DFT results

[MACE-MPA-0 (machine-learned potential)] Gd6As2PSb3 [C2/m, No. 12]: Voigt–Reuss–Hill shear modulus = 40.96 GPa, isotropic Young's modulus in the Voigt–Reuss–Hill (VRH) scheme = 101.9 GPa, Poisson's ratio (Voigt–Reuss–Hill average) = 0.244, longitudinal acoustic velocity (polycrystalline average) = 4.032 km/s, isotropic aggregate V_S = 2.347 km/s, Debye temperature from elastic constants = 256.1 K
[DFT (r2SCAN)] Rh2ZnAl [Fm-3m, No. 225], uniaxial strain ∥ [001]: +1%: frequency of the lowest Γ-point optical mode (negative values denote imaginary frequencies) = 197.3 cm-1
[CAM-B3LYP] LaGe2NbO8 [I-4, No. 82]: theoretical minimum direct band gap = 7.554 eV, Voigt–Reuss–Hill shear modulus = 63.33 GPa, isotropic Young's modulus in the Voigt–Reuss–Hill (VRH) scheme = 171.6 GPa, elastic modulus C11 = 343.5 GPa, elastic modulus C12 = 180.7 GPa, elastic modulus C13 = 135.6 GPa
[r2SCAN+D3(BJ)] phosphorus (P) [R-3m, No. 166], under 6 GPa: frequency of the lowest Γ-point optical mode (negative values denote imaginary frequencies) = 66.75 cm-1
[DFT (PBEsol)] MgScIrGe [F-43m] (remark: doubtful): m_e* = 0.24 m0
[DFT (PBEsol)] Sr2Zn2GeSn [P-6m2], on the lattice of Ba2Zn2GeSn (remark: doubtful): D(E) averaged from about 0.2 eV below to about 0.2 eV above E_F = 0.301 states/eV per atom, orientationally averaged unscreened plasma frequency = 2.199 eV, in-plane Drude plasma frequency = 2.582 eV, c-axis unscreened plasma energy = 1.080 eV
[hybrid DFT (HSE06)] nickel metaphosphate (NiP2O6) [C2/m, No. 12], lattice parameters set to NiV2O6 values (remark: doubtful: this method may have relaxed the cell to another structure than the given one): largest on-site spin moment = 1.835 μB
[HSEsol] BaZn2Ni [R3m, No. 160]: volume per atom = 22.2 A^3/atom
[mBEEF] K2TiF4Cl2 [C2/m, No. 12]: formation energy = -3.02 eV per atom
[DFT (r2SCAN)] VSnO4 [I4_1md, No. 109] (remark: doubtful: the cell and its end members may not have kept one structure): mixing energy relative to SnO2 and VO2 in the P42/mnm structure = 49.14 meV/atom
[DFT (r2SCAN)] rubidium hydrosulfide (RbHS) [Cmcm, No. 63], at 3 GPa, starting from the Cmcm structure: volume per atom = 21.6 A^3/atom
[HSE12s] ZrTi2Se6 [R-3, No. 148], under biaxial strain of +4.5% in the (0001) plane, other dimensions fixed: theoretical minimum direct band gap = 1.066 eV
[HSE06+D3(BJ)] TaNbTiSnS8 [P-1, No. 2]: D(E) averaged from about 0.4 eV below to about 0.4 eV above E_F = 0.339 states/eV per atom, highest Γ-point phonon frequency of the simulation cell = 368.9 cm-1
[optB88-vdW] Cs2SeI4 [I4/mmm], +1.2% biaxial strain in the (001) plane: volume per atom = 52.0 A^3/atom
[hybrid DFT (HSE06)] Sc2AuIn [P4/mmm, No. 123]: frequency of the lowest Γ-point optical mode (negative values denote imaginary frequencies) = 69.00 cm-1
[MACE-MPA-0 (machine-learned potential)] CsRbThBaS4 [P2/m, No. 10], lattice parameters set to CsRbThPbS4 values (remark: without LO-TO splitting): highest phonon wavenumber at q = 0 (without LO–TO splitting) = 274 cm-1
[DFT (PBEsol)] Cs2La2ZnCdSe6 [Amm2]: ε_s = 11.6
[DFT (r2SCAN)] Na2InGaS4 [I-42m]: frequency of the lowest Γ-point optical mode (negative values denote imaginary frequencies) = 75.92 cm-1
[SevenNet-l3i5 (machine-learned potential)] Na2SnZrSe4 [P2/m]: volume per atom = 25.9 A^3/atom
[hybrid DFT (HSE06)] MgTi2Ta [Cmmm], on the lattice of MgSc2Ta: theoretical bandgap = 0.00 eV
[hybrid DFT (HSE06)] VAu5 [P2/m]: magnetic moment per atom = 0.00 μ_B/atom
[TM] hexagonal barium bromide [P-62m, No. 189], uniaxial strain ∥ [1-100]: -3%: energy relative to the unstrained structure = 3.542 meV/atom, uniaxial normal stress (compression negative) = -1.123 GPa
[DFT (r2SCAN)] TiNb2V2N5 [P3m1, No. 156]: theoretical bandgap = 0.00 eV
[DFT (r2SCAN)] tellurium dioxide (TeO2) [Fdd2, No. 43]: volume per atom = 15.8 A^3/atom [measured: TeO2 (P41212): volume = 14.66 Å³/atom (diffraction)]